Computed values

compound & symmetry & system & observed & method & remark & result \\
\hline
Mn5Co6Si & Immm & (001) surface, 17.8 Å film & - & HSE06 hybrid DFT & - & computed energy band gap 0.0 eV \\
ordered MoS1.5Te0.5 & Pmc2_1, No. 26 & - & - & DFT-LDA & doubtful: it includes the strain energy of another functional's geometry & formation energy from the elements -0.9 eV atom⁻¹ \\
InGaS3 & P6_1, No. 169 & - & band gap 2.73 eV (imaging spectroscopic ellipsometry) & HSE06 hybrid DFT & - & computed max. energy gap near EF 3.168 eV; computed energy of the lowest unoccupied state relative to the highest occupied state 3.168 eV \\
Nb2W3Mo4 & P-3m1, No. 164 & - & - & HSE06 hybrid DFT & - & electronic DOS in a window of about ±0.2 eV centered on the Fermi energy 0.317 states/eV per atom \\
Ir2Rh7 & P-31m & Pt substituting for Ir, 1 in 6 & - & PET-OMat-S (machine-learned potential) & - & energy of substitution 0.0 eV \\
SrAgAuSnS4 & C2 & - & - & BEEF-vdW & - & V/N 27 Å³ per atom \\
ordered Co2VSi1.5Ge0.5 & Amm2, No. 38 & - & - & PET-OMat-S (machine-learned potential) & - & vt (polycrystal) 2.731 km/s; Debye temperature from elastic wave velocities 392.2 K \\
tetragonal manganese mononitride & - & zinc-on-manganese substitution (Zn(Mn)), 1 in 16 & - & r2SCAN meta-GGA & - & electronic DOS in a window of about ±0.4 eV centered on the Fermi energy 0.285 states/eV per atom; spin polarization P close to the Fermi level 1.92 %; M_tot per cell 4.292 μB; largest local magnetic moment (spin contribution) 3.494 μB \\
AuCu4In & F-43m, No. 216 & neutral antisite gold on the indium sublattice (Au(In)), 24-atom cell, from the pure elements & - & WC & doubtful: it includes the strain energy of another functional's geometry & E_f 0.3 eV \\
CaC6 & R-3m & La substituting for Ca, 1 in 8 & - & DFT (PBEsol) & doubtful & energy of substitution -0.4 eV \\
Na2LiCoH6 & - & (110)-oriented film, about 7 Å thick, with F for the outermost H & - & HSE06 hybrid DFT & - & computed minimum direct energy gap 3.857 eV \\
Zr6CrN7 & R-3m, No. 166 & neutral zirconium vacancy (V(Zr)) (site 2 of 3), 42-atom cell & - & HSE06 hybrid DFT & doubtful & M_tot per cell 7.112 μB \\
ScNi9In2 & C2/m, No. 12 & lead-on-indium substitution (Pb(In)), 1 in 6 & - & r2SCAN meta-GGA & - & electronic DOS in a window of about ±0.4 eV centered on the Fermi energy 0.929 states/eV per atom; spin polarization P close to the Fermi level -39.99 %; M_tot per cell 9.46 μB; largest local magnetic moment (spin contribution) 0.496 μB \\
MgCd3Sn2O8 & Pm & - & - & r2SCAN meta-GGA & - & V/N 12 Å³ per atom \\
RbCuCl3 (rubidium copper trichloride) & C2/c, No. 15 & neutral copper vacancy (V(Cu)) (site 1 of 2), 40-atom cell & - & r2SCAN meta-GGA & - & mean outward NN displacement Δr around the defect 0.357 Å; maximum host-atom displacement 0.699 Å \\
ordered Sn0.5Ge0.5S0.5Se1.5 & P3m1, No. 156 & bismuth-on-germanium substitution (Bi(Ge)) (next to 6 Se), 1 in 6 & - & r2SCAN+D3(BJ) & - & lattice parameter along the a axis 3.705 Å; ⟨dNN⟩ (dopant site, 6-fold coordination) 2.822 Å; relative variation of the volume per atom 2.424 % \\